Calculated properties

Within DFT-r2SCAN, SrNbWO6 [Pmn21] is found to have a magnetization M of 0.0 μB per atom. Within r²SCAN+rVV10, MnAuNbS4 [P3m1] is found to have a V/N of 18 Å3/atom. Sc₃PtZn₂ [No. 164] was studied in DFT-r2SCAN, where its magnetization M equals 0.0 μB per atom. Cs2SiF6 [Fm-3m] was studied in DFT-r2SCAN, where its shear modulus G equals 7 GPa and its Young's modulus (Y) equals 19 GPa. tristrontium dinitride [No. 167] was studied in DFT-HSE06, where its calculated direct gap Eg^dir equals 1.14 eV. GeTaO₄ [No. 42] was studied in DFT-r2SCAN, where its heat of formation equals -2.5 eV/atom. Within r²SCAN+U, Cu₂FeF₆ [No. 14] is found to have a heat of formation of -2.1 eV/atom. Sc₂Ti₂O₇ [No. 12] was studied in DFT-HSE06, where its calculated direct gap Eg^dir equals 4.38 eV. Within DFT-r2SCAN, Ba₂LaSc₂AlO₈ [No. 26] is found to have a heat of formation of -3.5 eV/atom. Ba₂CrMn₂P₂O₂ [No. 139] (transition: Néel) was studied in r²SCAN linear response, where its linear-response MFA antiferromagnetic transition temperature T_N equals 1220 K. BaIr₂O₆ [No. 83] was studied in DFT-r2SCAN, where its V/N equals 13 Å3/atom. La₂MnRh₄B₄ [No. 69] was studied in DFT-r2SCAN, where its mass density equals 8.40 g cm⁻³, its energy above the convex hull of competing phases equals 72 meV/atom, its atomization energy per atom equals 5.88 eV/atom and its density of states at the Fermi level equals 0.39 per eV per atom. ordered AgIn₀.₅Al₀.₅O₂ [No. 149] was studied in DFT-r2SCAN, where its mass density equals 6.85 g cm⁻³, its energy above the convex hull of competing phases equals 43 meV/atom and its atomization energy per atom equals 4.56 eV/atom. The (110) surface plane of A15 Nb₃Ga was studied in DFT-r2SCAN, where its surface formation energy equals 2.2 J/m². Within r²SCAN+rVV10, the (201) surface plane of VSI [No. 12] is found to have a surface formation energy of 0.2 J/m². Within evGW0, arsenious oxide [No. 33] is found to have a calculated band gap of 6.4 eV. In the lab, As2O3 (phase not stated) shows a band gap of 4.0 eV. Within r²SCAN+U, AgCuRhTiO4 [Cm] is found to have a heat of formation of -1.6 eV/atom. Within DFT-r2SCAN, Y3Co13B2 [P6/mmm] is found to have a V/N of 13 Å3/atom. Within r²SCAN+rVV10, Ge₃MoSe₆ [No. 2] is found to have a V/N of 25 Å3/atom. Fe2TiO4 [C2/m] (transition: Curie) was studied in HSE06 fit to orders, where its Curie temperature TC in the mean-field approximation (energy-mapping method, HSE06) equals 87 K, its θCW (HSE06, fit to magnetic configurations) equals 70 K, its HSE06 spin-wave bandwidth from exchange constants fitted to magnetic orderings equals 24 meV and its magnon stiffness by total-energy mapping with HSE06 equals 12 meV Å². monoclinic CuO [C2/c] was studied in r²SCAN+U, where its shear modulus G equals 29 GPa and its Young's modulus (Y) equals 80 GPa. As measured, it has a shear modulus of 47 GPa (polycrystal, measured elastic data extrapolated to full density) and a Young's modulus of 125 GPa (polycrystal, measured elastic data extrapolated to full density). IrV2O6 [P42/mnm] was studied in DFT-r2SCAN, where its K0 equals 257 GPa. aluminum orthotantalate [No. 88] was studied in DFT-r2SCAN, where its shear modulus G equals 83 GPa and its Young's modulus (Y) equals 225 GPa. Zr₄C₃ [No. 221] was studied in DFT-r2SCAN, where its calculated band gap equals 0.0 eV.